* wurtzite CdS [P63mc]: PBE+D3(BJ) (remark: without LO-TO splitting) highest Γ-point phonon frequency 292 cm⁻¹; vs lab value: CdS (F-43m): highest zone-centre phonon 246 cm⁻¹ (film, 4.1 nm, 100 K, in situ resonant Raman)
* ordered Si$_{0.5}$Ge$_{0.5}$ [P3m1, trigonal]: PET-OMAD-S (machine-learned potential) (remark: without LO-TO splitting) highest Γ-point phonon frequency 460 cm⁻¹; vs lab value: Si0.5Ge0.5 (diamond-type random alloy, Fd-3m): highest zone-centre phonon 490 cm⁻¹ (film, 300 K, Raman scattering)
* Sr$_{2}$MoCrO$_{6}$ [P4/mmm, tetragonal]: PET-OMat-S (machine-learned potential) (remark: not the ground state; without LO-TO splitting) highest Γ-point phonon frequency 805 cm⁻¹
* Ga$_{2}$AlN$_{3}$ [P3m1, trigonal], (0001)-plane biaxial strain: +2%: DFT-PBEsol (remark: without LO-TO splitting) highest Γ-point phonon frequency 731 cm⁻¹
* ordered Ga$_{0.5}$Al$_{0.5}$N [R3m, rhombohedral], (11-20)-plane biaxial strain: +1%: PET-MAD-S 1.6 (machine-learned potential) (remark: without LO-TO splitting) highest Γ-point phonon frequency 704 cm⁻¹
* PtHg$_{2}$ [P4/mmm, tetragonal], +3% axial strain in the [110] direction: DFT-r2SCAN (remark: without LO-TO splitting) highest Γ-point phonon frequency 160 cm⁻¹
* BN [P-6m2, hexagonal], under biaxial strain of +2% in the (0001) plane, other dimensions fixed: DFT (LDA) (remark: without LO-TO splitting) highest Γ-point phonon frequency 1289 cm⁻¹; vs lab value: unstrained BN (hexagonal, AA' stacking, P63/mmc): highest zone-centre phonon 1366 cm⁻¹ (Raman spectroscopy)
* cubic InP [F-43m, cubic], under biaxial strain of +2% in the (001) plane, other dimensions fixed: rev-vdW-DF2 (remark: without LO-TO splitting) highest Γ-point phonon frequency 274 cm⁻¹; vs lab value: unstrained InP (zinc blende, F-43m): highest zone-centre phonon 305 cm⁻¹ (single crystal, 300 K, Raman scattering)